## GaSb
B3PW91 results
computed smallest direct gap: 0.959 eV
lab value: band gap = 0.7 eV (zincblende, 300 K)

## AsCa4ClSSe (space group I-4m2)
PBEsol results
computed band gap: 1.2 eV

## ordered Mg0.5Zn0.5Zr (space group P4/mmm)
PET-MAD-S 1.6 (machine-learned potential) results
volume: 20 Å³/atom

## AgAu2Cu (space group Pmm2)
HSE06 results
computed band gap: 0.0 eV

## Pb5S2SnTe4 (space group Cm)
r2SCAN results
volume: 32 Å³/atom

## K3H3Br2ClI3 (space group P1)
HSE06 results
computed band gap: 4.9 eV

## Al2SiSnSr (space group P3m1)
PBEsol results
volume: 25 Å³/atom

## In4GeS3 (space group I4/mmm)
r2SCAN+SOC results
volume: 22 Å³/atom

## AuLa3N3 (space group P4/mmm)
r2SCAN results
phonon-limited resistivity at 300 K: 26 μΩ cm

## NbP (space group R3m)
WC results
density of states within about 0.2 eV of the Fermi level: 0.738 states/eV per atom
mean Fermi velocity: 3.695 10⁵ m/s

## AlCoHfIr (space group F-43m)
PBEsol+DMFT results
largest lasting moment of a d shell in the paramagnet: 0.715 μB
largest instantaneous moment of a d shell: 1.517 μB
mass enhancement of the quasiparticles: 2.327

## CV2 (space group P-3m1)
LDA results
remark: doubtful
mean Fermi velocity: 2.106 10⁵ m/s

## CoNbNiSi2 (space group F222)
AM05 results
computed band gap: 0.0 eV

## AgHg2InSe4 (space group I-42m)
r2SCAN results
lattice constant a: 6.167 Å
lattice constant c: 12.12 Å
density: 6.771 g/cm³
mean distance to the nearest neighbour: 2.634 Å
shortest distance from Ag to its first shell of neighbours: 2.647 Å
longest distance from Ag to its first shell of neighbours: 2.647 Å

## As2O3 (space group P31c)
MACE-MPA-0 (machine-learned potential) results
volume: 19 Å³/atom
lab value: As2O3 (P21/c): volume = 15.30 Å³/atom (diffraction)

## CdSSeSr (space group R3m)
PBEsol results
remark: doubtful
hole mass (harmonic mean over directions): 0.476 m_e

## AlCu2Ni (space group P4/mmm)
SevenNet-l3i5 (machine-learned potential) results
elastic constant C44: 69.53 GPa
Poisson's ratio (Hill average): 0.359

## AsBe2P3Sn2 (space group C2), +1.2% (001) biaxial strain
r2SCAN results
lowest optical phonon at the zone centre (negative if imaginary): 99.86 cm⁻¹

## AlHfSe (space group P4/nmm)
optB88-vdW results
energy of formation: -0.8 eV/atom

## GaMgRh2 (space group Fm-3m)
PBEsol results
density of states within about 0.2 eV of the Fermi level: 0.292 states/eV per atom
mean Fermi velocity: 7.730 10⁵ m/s
shear modulus (Hill average): 91.88 GPa
Young's modulus (Hill average): 234.9 GPa
elastic constant C11: 281.9 GPa
elastic constant C12: 123.6 GPa

## AlAu2InS2Se2 (space group C2), -2% (010) biaxial strain
r2SCAN results
energy relative to the unstrained cell: 4.348 meV/atom
mean in-plane stress, positive in tension: -1.441 GPa

## KRbMg3GeP4 (space group P2)
PBEsol results
bulk modulus: 26 GPa

## Co2SiZn2 (space group P-3m1)
r2SCAN results
volume: 13 Å³/atom

## Co2GeZn2 (space group P-3m1), -2.4% [11-20] uniaxial strain
LDA results
lowest optical phonon at the zone centre (negative if imaginary): 121.6 cm⁻¹